DFT results

w-indium nitride by PBE => lattice parameter a 3.583 Å, lattice parameter c 5.791 Å, D<sub>calc</sub> 6.647 g/cm3, average distance from each atom to its closest neighbor 2.184 Å, closest interatomic contact involving indium 2.184 Å [measured: a = 3.545, c = 5.703 Å (wurtzite, 298 K), density 6810 kg/m³, or 6.81 g/cm³ (wurtzite, 300 K)]
ordered Ba<sub>0.5</sub>Sr<sub>0.5</sub>TiO<sub>3</sub> (Fm-3m, cubic) by PBEsol => E<sub>form</sub> -3.24 eV atom⁻¹
AuAlSe<sub>2</sub>, ultrathin sheet, biaxially strained in plane by +0.75% by RPBE => E<sub>strained</sub> − E<sub>unstrained</sub> 0.629 meV per atom, mean normal membrane stress (tension positive) 0.322 N/m
In3N2P (Cm), +5.4% shear strain between [001] and [010] by PBE => average distance from each atom to its closest neighbor 2.252 Å, shortest P–X distance (X in the first shell) 2.457 Å, longest P–neighbour distance in the first coordination sphere 2.541 Å
NbPtS<sub>4</sub> (C2/m, monoclinic), under 1.5 GPa pressure by LDA => average volume per atom 17.6 Å³/atom
GaAlNP (Cm, monoclinic), (001)-plane biaxial strain: -1.6% by r2SCAN => E<sub>strained</sub> − E<sub>unstrained</sub> 5.609 meV per atom, mean biaxial stress (tension positive) -3.744 GPa
NbTaZr2Si4 (Pmmm) by PET-MAD-S 1.6 (machine-learned potential) => lowest optical-branch frequency at the BZ center (negative for an imaginary mode) -122.5 cm-1
Sr<sub>2</sub>RuZrO<sub>6</sub> (P4/mmm, tetragonal), under 8 GPa pressure by LAK => net spin moment 0.22 μ_B/atom
tetragonal PbVO<sub>3</sub>, AFM, alternating (110) planes by LDA => maximum local spin moment 1.001 Bohr magnetons
BeGeAs<sub>2</sub> (R3m, rhombohedral), with the lattice vectors of BeSnAs<sub>2</sub> by HSE03 => calculated bandgap 0.00 eV
gold(I) iodide (P4<sub>2</sub>/ncm, tetragonal) by PBE+D3(BJ) => average volume per atom 31.4 Å³/atom [measured: volume 32.48 Å³/atom (diffraction)]
Ba2HgO3 (C2/c) by MACE-MPA-0 (machine-learned potential) => average volume per atom 20.9 Å³/atom